{"formula": "GaScInN3", "sg": "I4mm", "xc": "DFT-r2SCAN", "remark": "doubtful", "electron effective mass [electron masses]": 0.38}
{"formula": "δ-AuSn", "sg": "No. 194", "case": "ε_biax = +2% in the (11-20) plane", "xc": "DFT-PBEsol", "electron-phonon coupling constant λ": 0.496, "electrons' mean free path at 300 K [nm]": 10.28}
{"formula": "MgAgP", "sg": "No. 216", "xc": "DFT-PBEsol", "remark": "without LO-TO splitting", "highest zone-center phonon [cm⁻¹]": 227}
{"formula": "LiAg", "sg": "Pm-3m", "case": "on the lattice of MgAg", "xc": "DFT-PBEsol", "remark": "without LO-TO splitting", "highest zone-center phonon [cm⁻¹]": 263}
{"formula": "NiSi3P4", "sg": "I-42m", "case": "-1% biaxial strain in the (001) plane", "xc": "DFT-PBEsol", "energy relative to the unstrained cell [meV/atom]": 1.963, "mean in-plane stress, positive in tension [GPa]": -1.799}
{"formula": "RhRu₅", "sg": "No. 187", "xc": "DFT-r2SCAN", "calculated band gap [eV]": 0.00}
{"formula": "BeZnS2", "sg": "P-4m2", "xc": "DFT-PBEsol", "lattice constant a [Å]": 3.588, "lattice constant c [Å]": 5.156, "density [g/cm³]": 3.464, "mean distance to the nearest neighbour [Å]": 2.170, "shortest distance from Zn to its first shell of neighbours [Å]": 2.297, "longest distance from Zn to its first shell of neighbours [Å]": 2.297}
{"formula": "CaZn₂Sb₂", "sg": "No. 164", "case": "ε_biax = +2% in the (0001) plane, all other strains zero", "xc": "DFT-r2SCAN", "energy relative to the unstrained cell [meV/atom]": 7.919, "mean in-plane stress, positive in tension [GPa]": 2.349}
{"formula": "GaN", "case": "ε_biax = -1.5% in the (0001) plane", "experiment": "unstrained GaN (P63mc): volume 11.52 Å³/atom (diffraction)", "xc": "GFN1-xTB (tight binding)", "volume [Å³ per atom]": 12.7}
{"formula": "H-phase Ti₂AlC", "case": "ε_biax = -2% in the (0001) plane", "experiment": "unstrained Ti2AlC (P63/mmc): resistivity 40 μΩ cm (ceramic), resistivity 36 μΩ cm (295 K)", "xc": "DFT-PBEsol", "resistivity from phonons at 300 K (in the basal plane) [μΩ cm]": 8.419, "resistivity from phonons at 300 K (along c) [μΩ cm]": 32.94, "electron-phonon coupling constant λ": 0.156, "electrons' mean free path at 300 K [nm]": 15.65}
{"formula": "V₃NbN₄", "sg": "No. 123", "xc": "r²SCAN+D3(BJ)-ATM", "volume [Å³ per atom]": 9.2}
{"formula": "white tin (Sn)", "experiment": "volume 27.05 Å³/atom (diffraction)", "xc": "PET-OMAD-S (machine-learned potential)", "volume [Å³ per atom]": 26.8}